## Ba2P7I (P21/m)
DFT (r2SCAN) results
average volume per atom: 27.3 Å³ per atom

## triclinic Mn3PaO6 (P1, No. 1)
DFT (r2SCAN) results
average volume per atom: 12.2 Å³ per atom

## orthorhombic calcium scandate (Pnma, No. 62)
SCAN results
average volume per atom: 11.7 Å³ per atom
observed: volume 11.80 Å³/atom (diffraction)

## rhombohedral SbSiTe3 (R-3, No. 148)
r²SCAN+rVV10 results
average volume per atom: 32.4 Å³ per atom